Computed values

| Formula | Symmetry | Case | Functional | Remark | Mean atomic volume [Å3/atom] | measured |
|---|---|---|---|---|---|---|
| Mg2SnSiN4 | I-4 | -3% biaxial strain in the (001) plane | PBEsol+D3 | - | 12.1 | - |
| SrO | Pm-3m | at 15 GPa | MACE-MPA-0+D3(BJ) (machine-learned potential) | - | 13.5 | SrO (Fm-3m) at ambient pressure: volume = 17.19 Å³/atom (298 K, diffraction) |
| Hf2FeZn | P4/mmm, tetragonal | - | PBEsol | - | 16.1 | - |
| Pt10FeNi | P2/m | - | PET-OMat-S (machine-learned potential) | not the ground state | 15.2 | - |
| GaAlP2 | P-4m2, tetragonal | 2 GPa | r2SCAN | - | 19.9 | - |
| SrGeOSe2 | P2_12_12_1, orthorhombic | - | r²SCAN+rVV10 | - | 24.1 | - |
| TlSe-type InGaSe2 | - | uniaxial strain ε = +2.4% along [110] | HISS | - | 26.3 | - |
| PbSnZnSe3 | I4mm, tetragonal | - | r2SCAN | - | 26.2 | - |
| HgZn4S3Se2 | Imm2 | - | r2SCAN | - | 22.0 | - |
| C3H5N9 | P-1, triclinic | (001)-plane biaxial strain: -3% | r²SCAN+D3(BJ) | - | 9.3 | unstrained C3H5N9 (P-1): volume = 9.92 Å³/atom (150 K, diffraction) |
| Sc3CoGa3Ge2 | P-62m, hexagonal | - | MACE-MPA-0 (machine-learned potential) | - | 17.0 | - |
| MoW2Se3Te3 | P3m1, trigonal | 1 GPa | r²SCAN+rVV10 | - | 22.7 | - |